Calculated properties

Crystal	Space group	System	experiment	Method	Result
K3MoF6	Fm-3m	at 10 GPa	-	HSE06@PBE	largest spin moment on one atom 2.429 μB
tetragonal BaMn2Bi2	I4/mmm	-	ordered moment 3.83 μB (ThCr2Si2-type, single crystal, for Mn, 4 K, single-crystal neutron diffraction)	DFT-PBE	largest spin moment on one atom 3.735 μB
monoclinic LiVAs2O7	P21	-	-	DFT-r2SCAN	largest spin moment on one atom 1.840 μB
tetragonal Ba3CoO4F	I4/mcm	-	-	DFT-r2SCAN	largest spin moment on one atom 2.880 μB
spinel ZnCr2S4	-	-1.5% uniaxial strain along [001], other dimensions held	-	DFT-PBE	largest spin moment on one atom 2.666 μB; energy relative to the unstrained cell 1.693 meV/atom; uniaxial stress, positive in tension -2.021 GPa
monoclinic CaFeNbO5	Cc	-	-	PBE+U	largest spin moment on one atom 4.210 μB
WV2MoO10	-	sheet, +1% biaxial strain in its plane	-	DFT-PBE	largest spin moment on one atom 0.891 μB; energy relative to the unstrained cell 0.241 meV/atom; mean in-plane stress, positive in tension 0.251 N/m
cubic Sr3VO4	Pm-3m	-	-	revPBE	largest spin moment on one atom 2.628 μB
PbBiFeTiO6	Imm2	-1% biaxial strain in the (100) plane	-	LAK	largest spin moment on one atom 4.059 μB
cubic Mn21Ge2C6	Fm-3m	-	-	DFT-PBE	largest spin moment on one atom 1.560 μB
triclinic Li2CoTiO4	P1	Cm order	-	DFT-HSE06	largest spin moment on one atom 2.588 μB
monoclinic Mg2FeIrO6	P21/c	-	-	PBE+U	largest spin moment on one atom 4.220 μB
triclinic NaV4Cr3O12	P1	-	-	DFT-r2SCAN	largest spin moment on one atom 3.480 μB
orthorhombic La3CeO4	Amm2	at 15 GPa	-	DFT-r2SCAN	largest spin moment on one atom 0.866 μB
rhombohedral Na2MnV3O8	R3c	-	-	DFT-r2SCAN	largest spin moment on one atom 4.460 μB
cubic Hf6Co7Ga16	Fm-3m	-	-	DFT-PBE	largest spin moment on one atom 0.000 μB